First-principles data

[PET-MAD-S 1.6 (machine-learned potential)] Cd4Hg3SeTe6 (R3m, rhombohedral): formation energy = -0.44 eV per atom
[HSEsol] ScTeCl, 2D slab, uniaxially strained by +1% along a shortest lattice vector: computed smallest direct gap = 2.998 eV
[DFT (PBE)] antifluorite potassium telluride: density = 2.478 g/cm³, mean distance to the nearest neighbour = 3.551 Å, lattice constant a = 8.201 Å, mean distance from the Te site to its 8 nearest neighbours = 3.551 Å; vs observed: density = 2.51 g/cm³ (fluorite, X-ray), a = 8.17 Å (cF12)
[DFT (PBEsol)] GeC5 (P3m1, trigonal), +2.4% (0001) biaxial strain, out-of-plane dimension fixed: lowest optical phonon at the zone centre (negative if imaginary) = 222.2 cm⁻¹, mean electronic relative permittivity = 7.435, long-wavelength refractive index (mean over directions) = 2.727, birefringence (extraordinary less ordinary index) = -0.032
[DFT-LDA] FeCo (Pm-3m, cubic), at the lattice parameters of TiCo (remark: doubtful): density of states within about 0.2 eV of the Fermi level = 0.774 states/eV per atom, mean Fermi velocity = 3.184 10⁵ m/s, spin polarisation near the Fermi level = -59.87 %
[DFT (PBEsol)] VNbO4 (Cmmm, orthorhombic), at 16 GPa: volume = 10.1 Å³ per atom
[PET-OMat-S (machine-learned potential)] ordered Fe3Ge0.5Si0.5 (P4/mmm, tetragonal): formation energy = -0.18 eV per atom
[DFT (PBEsol)] Ba3Ti2PbO9 (Cmmm, orthorhombic): volume = 13.6 Å³ per atom
[DFT (PBEsol)] ZrNbCN (P4/mmm, tetragonal): volume = 11.4 Å³ per atom
[PBE+U] GdRu4Sn6 (I-42m, tetragonal): lattice constant a = 6.921 Å, lattice constant c = 9.895 Å; vs observed: a = 6.852 Å (X-ray diffraction)
[DFT (PBE)] cubic LAO (Pm-3m, cubic): volume = 11.2 Å³ per atom; vs observed: volume = 11.11 Å³/atom (diffraction)
[DFT (PBEsol)] Sr2NbRuO6 (P4/mcc, tetragonal): formation energy = -2.54 eV per atom